We ran r²SCAN, Reuss's bound at 300 K on Ca3ZnAl6O13 (R3m) and found that its BR (300 K, r2SCAN) is 102.0 GPa. We ran r²SCAN, Reuss's bound at 300 K on ZrBe4SrO7 (P63mc, hexagonal) and found that its BR (300 K, r2SCAN) is 186.3 GPa. We ran r²SCAN+rVV10, Reuss's bound at 300 K on SbICl2 (Pnma, orthorhombic) and found that its BR (300 K, r2SCAN) is 6.7 GPa. When AlIr7 (Fm-3m, cubic) is calculated with r²SCAN, Reuss's bound at 300 K, the BR (300 K, r2SCAN) is 333.1 GPa. When Be5ZnMg6Si6O24 (P1, triclinic) is calculated with r²SCAN, Reuss's bound at 300 K, the BR (300 K, r2SCAN) is 139.2 GPa. We ran r²SCAN, Reuss's bound at 300 K on D019 Ir3W and found that its BR (300 K, r2SCAN) is 370.5 GPa. When CsCl-type nickel monoaluminide is calculated with r²SCAN, Reuss's bound at 300 K, the BR (300 K, r2SCAN) is 168.3 GPa. Measurements on it find a bulk modulus of 166 GPa. We ran r²SCAN, Reuss's bound at 300 K on NaN3 (Pa-3) and found that its BR (300 K, r2SCAN) is 22.4 GPa. Measurements on NaN3 (C2/m) find a bulk modulus of 17.56 GPa (equation of state).